Computed values

We ran PBEsol on D019 Fe3Ga (remark: without LO-TO splitting) and found that its highest Γ-point phonon frequency is 310 1/cm.

When HfAsP (P4/nmm, tetragonal) is calculated with PBEsol (remark: without LO-TO splitting), the highest Γ-point phonon frequency is 331 1/cm.

We ran HSE06 on Cu2Ga3 (P-3m1, trigonal) (+2.25% uniaxial deformation along [0001], cell otherwise fixed) (remark: without LO-TO splitting) and found that its highest Γ-point phonon frequency is 198 1/cm.

When Al3InS6 (Cm, monoclinic) is calculated with r2SCAN (remark: without LO-TO splitting), the highest Γ-point phonon frequency is 520 1/cm.

We ran rVV10 on tellurantimony (antimony telluride) (remark: without LO-TO splitting) and found that its highest Γ-point phonon frequency is 155 1/cm. In the lab, Sb2Te3 (R-3m) shows a highest zone-centre phonon of 165 cm⁻¹ (rhombohedral, Raman spectroscopy).

We ran PBEsol on Ba2CaO3 (Immm, orthorhombic) (remark: without LO-TO splitting) and found that its highest Γ-point phonon frequency is 354 1/cm.

We ran optB88-vdW on VPt (P4/mmm, tetragonal) (-1% uniaxial deformation along [001]) (remark: without LO-TO splitting) and found that its highest Γ-point phonon frequency is 228 1/cm.

When Mo3S3Se2Te (P3m1) (+1.6% uniaxial strain along [1-100], other dimensions held) is calculated with BEEF-vdW (remark: without LO-TO splitting), the highest Γ-point phonon frequency is 429 1/cm.